| Compound | Space group | Functional | Remark | Volume per atom [Å³/atom] | measured |
|---|---|---|---|---|---|
| Pt4Mg5Ga | C2/m, No. 12 | DFT-r2SCAN | - | 18.0 | - |
| Hf2CuAuZn8 | Immm, No. 71 | DFT-PBEsol | - | 15.1 | - |
| Hf2Zr2C3 | P-1, No. 2 | MACE-MPA-0 (machine-learned potential) | - | 14.6 | - |
| Ca2YLu3O8 | Cm, No. 8 | DFT-r2SCAN | - | 13.6 | - |
| LaCdGa3 | F222, No. 22 | DFT-r2SCAN | - | 21.4 | - |
| Hf4Ni7PdSn4 | P-43m | BEEF-vdW | - | 16.0 | - |
| Ta3NbRu2 | Amm2 | r2SCAN+D3(BJ)-ATM+SOC | - | 16.4 | - |
| Y8ZnAl2 | C2/m, No. 12 | SevenNet-l3i5 (machine-learned potential) | doubtful: it relaxed to a cell whose proportions differ from the given one's by over 8% | 27.5 | - |
| SnCSi8 | Cm, No. 8 | DFT-r2SCAN | - | 18.9 | - |
| Fe3WB4 | Pc, No. 7 | MACE-MPA-0 (machine-learned potential) | - | 8.6 | - |
| Rb2TiF5 | Immm, No. 71 | DFT-PBEsol | - | 18.5 | - |
| Zr3RuFe2 | P4/mmm, No. 123 | DFT-PBEsol | - | 15.8 | - |
| NiAs-type titanium monosulfide | - | DFT-r2SCAN | - | 14.9 | volume 15.18 Å³/atom (diffraction) |
| Au7In2Ga2 | C2/m | SevenNet-0 (machine-learned potential) | - | 20.5 | - |
| cubic BaF2 | Fm-3m | r2SCAN+D3(BJ) | - | 19.6 | volume 19.86 Å³/atom (diffraction) |
| Cu2MoCl6 | R-3, No. 148 | r2SCAN+D3(BJ) | - | 21.4 | - |